At the GGA-PBE level, the (001) surface plane of WHfO4 (space group P2_1/c) (10.2 Å thin film) shows an electron affinity χ of 3.60 eV. According to HSE06@PBE, a sheet of MoSSe (space group P63mc) (1 layer) has a theoretical band-gap energy of 2.26 eV. In experiments on MoSSe (Janus 1H monolayer, P3m1), the optical gap is 1.75 eV (monolayer, 77 K, photoluminescence). At the DFT-LDA level, a neutral Ni vacancy in pyrite-type NiAs2 (space group Pa-3) (24-atom cell, As-rich) (remark: doubtful: it includes the strain energy of another functional's geometry) shows a formation energy E_f of 2.23 eV. At the r2SCAN meta-GGA level, Pt2GeSi (space group Pmma) shows a mean density of states in a window of roughly ±0.4 eV centred on EF of 0.169 states/eV per atom.